First-principles data

crystal & space group & system & functional & E$_{form}$ [eV/atom] & measured \\
\hline
monoclinic NiZn$_2$Al & Pm, no. 6 & - & r2SCAN & -0.31 & - \\
hexagonal U$_3$Si & P6$_3$/mmc, no. 194 & - & r2SCAN & -0.13 & U3Si (I4/mcm): formation enthalpy = -100 kJ/mol (fluorine bomb calorimetry) \\
trigonal RePdP$_2$ & P$\bar{3}$m1, no. 164 & - & r2SCAN+rVV10 & -0.15 & - \\
rhombohedral SiO & R$\bar{3}$, no. 148 & - & r2SCAN & -2.09 & SiO (amorphous): formation enthalpy = -445.6 kJ/mol (298 K) \\
LaRhB & P21/c & - & r2SCAN & -0.68 & - \\
trigonal InW$_6$O$_6$ & P$\bar{3}$1m, no. 162 & - & r2SCAN & -1.35 & - \\
monoclinic ZnAl$_2$B$_2$ON$_4$ & P2$_1$, no. 4 & - & r2SCAN & -1.50 & - \\
trigonal BiRhRuO$_6$ & P312, no. 149 & - & r2SCAN & -1.08 & - \\
orthorhombic Mg$_3$Ti$_4$O$_8$ & Immm, no. 71 & - & r2SCAN+U & -2.88 & - \\
tetragonal Sr$_3$TaO$_5$ & P4/mbm, no. 127 & - & r2SCAN & -3.01 & - \\
monoclinic Rb$_3$Y$_2$(AsO$_4$)$_3$ & C2/c, no. 15 & - & r2SCAN & -2.30 & - \\
rhombohedral Ni$_4$AlGeO$_8$ & R3m, no. 160 & - & r2SCAN+U & -1.70 & - \\
Bi2IrO7 & Pc & - & r2SCAN+rVV10 & -0.96 & - \\
hexagonal WReCN & P6$_3$/mmc, no. 194 & - & r2SCAN & -0.18 & - \\
NiTe2 & Pa-3 & - & r2SCAN+rVV10 & -0.18 & NiTe2 (P-3m1): formation enthalpy = -21 kcal/mol (298 K) \\
NdTm4OsTe4 & Cm & - & r2SCAN+rVV10 & -1.25 & - \\
KTaO3 & Pm-3m & - & PBEsol & -2.74 & formation enthalpy = -1408 kJ/mol (perovskite, powder, calorimetry) \\
CuPdTe3 & P-3m1 & - & r2SCAN & -0.23 & - \\
triclinic Zn$_3$MoO$_5$ & P1, no. 1 & - & r2SCAN & -1.75 & - \\
Cd2BeO3 & P63/mcm & - & r2SCAN & -1.68 & - \\
rhombohedral V$_2$Mn$_2$C$_3$ & R$\bar{3}$m, no. 166 & - & PBEsol & -0.34 & - \\
InHfPSe6 & P21/m & - & r2SCAN+rVV10 & -0.72 & - \\
tetragonal Ta$_5$Te & P4/mmm, no. 123 & NM calculation & r2SCAN & 0.04 & - \\
monoclinic IrV$_2$O$_6$ & C2/m, no. 12 & - & r2SCAN & -2.06 & - \\
hexagonal C$_3$N$_4$ & P6$_3$/mmc, no. 194 & NM calculation & r2SCAN+rVV10 & 0.26 & - \\
tetragonal MnNb$_2$MoN$_2$ & P4mm, no. 99 & - & r2SCAN & -0.81 & - \\
SrZnAl2S5 & P21212 & - & r2SCAN & -1.48 & - \\
Pt3C & C2/m & - & r2SCAN & 0.09 & - \\
TaSn & P6/mmm & - & r2SCAN & 0.02 & - \\
Ti2Co3CuAl2 & Pn-3m & - & r2SCAN & -0.50 & - \\
monoclinic Zn$_3$FeO$_4$ & P2$_1$, no. 4 & - & r2SCAN+U & -1.62 & - \\
LiTl2CuSiTe4 & P1 & - & r2SCAN+rVV10 & -0.37 & - \\